1. Al2LuN3 (Imm2, #44): DFT-HSE06 E_form -1.41 eV per atom
2. Ag4HfSc (P4/mmm, #123): DFT-HSE06 (remark: without LO-TO splitting) highest Γ-point phonon frequency 211 cm^-1
3. PbSiC (Imm2): DFT-PBEsol lowest Γ-point phonon frequency excluding acoustic modes (imaginary reported as negative) 51.96 cm^-1
4. ScGaAl2N4 (Cmmm), at 4 GPa: DFT-r2SCAN calculated electronic band gap 2.62 eV
5. wolframite-type gallium niobate: DFT-PBEsol G_H 78.51 GPa, Young's modulus (Voigt–Reuss–Hill average) 208.8 GPa, ν (Hill average) 0.330, longitudinal sound velocity v_l (polycrystalline) 7.225 km/s, v_t (polycrystal) 3.641 km/s
6. kesterite Cu2GeTe4Zn, -0.5% equibiaxial strain in (001): DFT-HSE06 calculated lowest direct band-gap energy E_dir 0.868 eV, energy relative to the unstrained structure 0.303 meV/atom, mean biaxial stress (tension positive) -0.351 GPa
7. Ni5Tl (Cmmm): HISS (remark: doubtful: the cell isn't fully relaxed) mean atomic volume 13.5 A^3/atom
8. Mn2P (I4/mcm): DFT-PBEsol mean atomic volume 10.5 A^3/atom [experiment: Mn2P (P-62m): volume 12.26 Å³/atom (diffraction)]